Calculated properties

According to PET-MAD-S 1.6 (machine-learned potential), MgGeN2 in P3m1 (+0.8% (0001) biaxial strain) has a volume per atom of 12.1 A^3/atom.
At the GW (G0W0 from PBE) level, rutile-type SiO2 (+2% strain applied along the [110] axis) shows a calculated lowest direct bandgap of 8.024 eV. In the lab, unstrained SiO2 (P42/mnm) shows an optical gap of 8.75 eV (single crystal, 290 K, optical absorption threshold).
At the PET-MAD-S 1.6 (machine-learned potential) level, L12 NbRh3 shows a modulus of rigidity (Hill average) of 134.6 GPa, a VRH-averaged elastic modulus E of 339.9 GPa, a c11 of 368.5 GPa, a c12 of 174.2 GPa, a c44 of 167.4 GPa and a Poisson's ratio (Hill) of 0.263.
At the PBEsol level, CdF2 (cadmium fluoride) in P42/mnm shows a modulus of rigidity (Hill average) of 20.28 GPa, a VRH-averaged elastic modulus E of 56.36 GPa, a c11 of 87.37 GPa, a c12 of 77.41 GPa, a c13 of 76.58 GPa and a c33 of 154.6 GPa. When CdF2 (Fm-3m) is measured, the shear modulus is 33 GPa.
According to Tersoff (force field), zinc-blende ZnO (+1% strain applied along the [001] axis) has a volume per atom of 11.8 A^3/atom. When unstrained ZnO (P63mc) is measured, the volume is 11.90 Å³/atom (298 K, diffraction).
At the CHGNet 0.3.0 (machine-learned potential) level, the Ru-Ir compound Ru2Ir in P-3m1 shows a volume per atom of 14.2 A^3/atom.
According to LDA, B2 MgAg (+4.5% (001) biaxial strain) (remark: doubtful: the k-mesh, or the interpolation on it, may be too coarse; without LO-TO splitting) has a highest optical phonon frequency at Γ of 210 cm^-1.
At the PBEsol level, ordered Hf0.5Ti0.5B in P4/mmm shows a formation enthalpy of -0.35 eV/atom.
According to B3LYP, α-GeTe ((0001) biaxial strain, ε∥ = +2%, ε⊥ = 0) has a calculated lowest direct bandgap of 1.657 eV.
At the GFN1-xTB (tight binding) level, 6H-SiC (+3% strain applied along the [0001] axis) shows a volume per atom of 11.5 A^3/atom. Experiment gives unstrained SiC (6-layer polytype, P63mc) a volume of 10.36 Å³/atom (diffraction).
According to PBEsol+D3, LiIS3 in P63 (remark: without LO-TO splitting) has a highest optical phonon frequency at Γ of 551 cm^-1.
At the WC level, NaZnAs in P4/nmm shows a calculated lowest direct bandgap of 0.427 eV.
According to rev-vdW-DF2, AgCu2Al in P-6m2 (on the lattice of AgCu2Sn) (remark: doubtful) has a mean carrier speed at the Fermi energy of 9.299 10⁵ m/s.
According to GFN1-xTB (tight binding), C in Fd-3m (+1.6% uniaxial strain along [001], other dimensions held) has an elastic strain energy of 4.668 meV per atom and a σ (uniaxial, tension positive) of 16.69 GPa.
According to PBEsol, ScAuSi (scandium gold silicide) in F-43m has an electron effective mass m* of 0.63 mₑ.
According to r2SCAN, hcp Sc in P63/mmc has a DOS near EF (about ±0.2 eV) of 1.932 states/eV per atom, a mean carrier speed at the Fermi energy of 2.334 10⁵ m/s, a direction-averaged ωp of 3.774 eV, a basal-plane Drude plasma energy ħω_p of 3.072 eV, a Drude plasma energy ħω_p along the c axis of 4.884 eV and a bulk resistivity × MFP, directional mean of 9.141 10⁻¹⁶ Ω m².
At the PBE level, HfWSi (hafnium tungsten silicide) in P3m1 shows a volume per atom of 17.9 A^3/atom.
According to TPSS, cubic ZnS (-3% (001) biaxial strain) has an electron effective mass m* of 0.18 mₑ. In experiments on unstrained ZnS (zincblende, F-43m), the electron mass is 0.34 m_e (average mass at zone centre).
At the r2SCAN level, B2 PdCa shows a mean free path le of conduction electrons at 300 K of 25.24 nm.
At the PBE level, HP3-SiS2 (-1.5% (001) biaxial strain) shows a calculated lowest direct bandgap of 3.227 eV.
At the PBEsol level, YAlN2 (yttrium aluminum nitride) in P3m1 (-2% (0001) biaxial strain) shows an electron effective mass m* of 0.26 mₑ.
At the LDA level, B3 BeS (pressurized to 6 GPa) shows a directionally averaged hole effective mass (harmonic mean) of 0.438 mₑ.
At the GW (G0W0 from PBEsol) level, Li3Sb in Fm-3m (+1.6% uniaxial strain along [110], other dimensions held) shows a calculated energy gap of 1.21 eV. Experimentally, unstrained Li3Sb (β, Fm-3m) has a band gap of 1.25 eV.
At the PBEsol level, fluorite-type LaH2 in Fm-3m (+2% biaxial strain in the (001) plane) shows a DOS near EF (about ±0.2 eV) of 0.325 states/eV per atom, a mean carrier speed at the Fermi energy of 4.990 10⁵ m/s, a direction-averaged ωp of 3.891 eV, a basal-plane Drude plasma energy ħω_p of 3.809 eV, a Drude plasma energy ħω_p along the c axis of 4.049 eV and a bulk resistivity × MFP, directional mean of 16.95 10⁻¹⁶ Ω m². As measured, LaH2 (Fm-3m) has a plasma energy of 3.88 eV (film, ellipsometry).
At the PBEsol level, WC-type ZrTe (-2.4% strain applied along the [0001] axis) shows a volume per atom of 23.2 A^3/atom. As measured, unstrained ZrTe (P-6m2) has a volume of 23.63 Å³/atom (diffraction).
At the PBEsol level, layered LiRhO2 in R-3m (+1.6% strain along the [11-20] axis, no transverse cell relaxation) shows a mean distance to the closest neighbouring atom of 2.084 Å, a shortest Rh–X distance (X in the first shell) of 2.057 Å and a longest Rh bond length in the first coordination shell of 2.060 Å.
At the PET-OMAD-S (machine-learned potential) level, L21 YAg2In (remark: without LO-TO splitting) shows a highest optical phonon frequency at Γ of 163 cm^-1.
According to PBEsol, Ag in Fm-3m (pressurized to 6 GPa) has a mean carrier speed at the Fermi energy of 14.33 10⁵ m/s, a modulus of rigidity (Hill average) of 43.91 GPa, a VRH-averaged elastic modulus E of 120.3 GPa, a c11 of 184.4 GPa, a c12 of 138.9 GPa and a c44 of 68.08 GPa. When Ag (Fm-3m) at ambient pressure is measured, the shear modulus is 27 GPa, the Young's modulus is 82.7 GPa (isotropic) and the C12 is 89.7 GPa (single crystal, 293 K, isothermal). When Ag (fcc, Fm-3m) at ambient pressure is measured, the C11 is 120 GPa (single crystal, 298 K) and the C44 is 45.4 GPa (single crystal, 298 K, adiabatic).
According to PET-OMat-S (machine-learned potential), the Ir-Cu-Al compound IrCuAl2 in P4/mmm has a volume per atom of 13.5 A^3/atom.
According to PET-OMAD-S (machine-learned potential), PdAsS in P213 has a volume per atom of 17.4 A^3/atom. Experiment gives it a volume of 17.56 Å³/atom (diffraction).
At the PBEsol on HSE06 bands+SOC level, AlBAs2 in P-4m2 shows a one-third of the trace of the electron mobility tensor at 300 K of 196.2 cm² V⁻¹ s⁻¹, a μe,ab (300 K) of 168.1 cm² V⁻¹ s⁻¹, an electron mobility along the c axis at 300 K of 252.4 cm² V⁻¹ s⁻¹, a μe along the stress axis at 300 K of 168.1 cm² V⁻¹ s⁻¹, a mean electron mobility transverse to the applied stress at 300 K of 210.2 cm² V⁻¹ s⁻¹ and a 300 K hole mobility μp, avg. over crystal directions of 835.7 cm² V⁻¹ s⁻¹.
At the PBEsol level, the Cu-Al compound CuAl in P-6m2 shows a bulk modulus K of 122 GPa.